## Li2BeF4 in R-3
r²SCAN+rVV10 results
average volume per atom: 10.6 A^3/atom
measured: volume = 10.82 Å³/atom (diffraction)

## BaPdB2O5 in C2
DFT (r2SCAN) results
average volume per atom: 13.8 A^3/atom

## Ba₂V₃F₁₂ in R3, #146
DFT (r2SCAN) results
average volume per atom: 15.6 A^3/atom

## zinc-blende ZnSe in F4̄3m, #216
an optimally tuned hybrid (PBE-based) results
optimally tuned αSR: 33.6 %
Wannier spread Ω of the orbital used for tuning: 2.99 Å²

## NaMn₂O₄ in Pmmn, #59
r²SCAN+U results
ρ: 3.94 g cm⁻³
ΔE vs. competing phases: 34 meV per atom

## MnBrCl in Pmn21
r²SCAN+U+rVV10 results
ρ: 3.89 g cm⁻³
ΔE vs. competing phases: 31 meV per atom

## PrOs₂Si₂ in I4/mmm, #139
DFT (r2SCAN) results
average volume per atom: 17.6 A^3/atom
measured: volume = 17.20 Å³/atom (diffraction)

## LiMn₂Ge in Cmcm, #63
DFT (PBE) results
ρ: 5.95 g cm⁻³
ΔE vs. competing phases: 123 meV per atom
cohesive energy (E_coh): 3.35 eV/atom
DOS at EF: 0.56 per eV per atom

## URhB₄ in Cmmm, #65
DFT (r2SCAN) results
ρ: 10.31 g cm⁻³
ΔE vs. competing phases: 15 meV per atom
cohesive energy (E_coh): 6.49 eV/atom
DOS at EF: 0.48 per eV per atom

## KSi₂N₃ in Imm2, #44
hybrid DFT (HSE06) results
calculated min. direct gap: 4.42 eV

## La₂NiO₃F₂ in Cccm, #66
a study of an altermagnet's splitting in HSE06 (with r²SCAN+U's k-mesh correction) results
average altermagnetic spin splitting (HSE06): 0.013 eV

## Cr5O12 in Pbcn, element: Li
r²SCAN+U results
mean binding energy of lithium in the interstices: 3.18 eV/atom
average open-circuit voltage (OCV) for Li insertion: 3.18 V
volumetric swelling on lithium uptake: 1.7 %
incorporated Li content x (atoms/f.u.): 1
ΔE vs. competing phases (Li-filled host): 73 meV per atom

## GdTa₅Os₄ in P4/m, #83
DFT (r2SCAN) results
net spin moment: 0.00 μ_B/atom

## Sb₂S₃ in P2₁/m, #11
r²SCAN+rVV10 results
calculated min. direct gap: 1.11 eV
measured: Sb2S3 (Pnma): smallest direct gap = 1.72 eV (single crystal, optical absorption)

## Rb₂VCl₆ in I4/mmm, #139
r²SCAN+U results
ρ: 2.92 g cm⁻³
ΔE vs. competing phases: -47 meV per atom

## La₆WO₁₂ in R3̄, #148
DFT (PBE) results
calculated min. direct gap: 3.24 eV

## Mn₅O₈ in C2/m, #12, transition: Néel
r²SCAN+U fit to orders results
Weiss temperature θ from a fit to spin-configuration energies: 98 K
spin-wave bandwidth (total-energy mapping method): 45 meV
spin-wave velocity vsw from exchange constants fitted to different magnetic orders: 1.9 km/s

## Cs2IrO3 in Immm
DFT (r2SCAN) results
ρ: 6.44 g cm⁻³
ΔE vs. competing phases: 38 meV per atom
cohesive energy (E_coh): 4.09 eV/atom
DOS at EF: 0.20 per eV per atom

## Ba₂Mn₃Sb₂O₂ in I4/mmm, #139, double counting: following, kelvin: 600
PBEsol+DMFT at 600 K results
magnetic-ion contribution to the states at the poorer edge of that gap: 21 %

## Y₂ZnO₂Cl₄ in P4̄m2, #115
r²SCAN+rVV10 results
E_form: -2.79 eV/atom

## ordered Na₀.₅Li₀.₅MgF₃ in Immm, #71
hybrid DFT (HSE06) results
calculated energy gap: 9.39 eV

## Ca₃Lu₂Ge₃O₁₂ in Ia3̄d, #230
r²SCANh results
calculated min. direct gap: 4.86 eV
ρ: 5.71 g cm⁻³
ΔE vs. competing phases: -38 meV per atom

## MnCrS₂ in R3̄m, #166
DFT (r2SCAN) results
net spin moment: 0.00 μ_B/atom

## V2O5 in I213
r²SCAN+U results
ρ: 1.51 g cm⁻³
ΔE vs. competing phases: 67 meV per atom
measured: V2O5 (orthorhombic, Pmmn): density = 3.352 g/cm³ (298 K)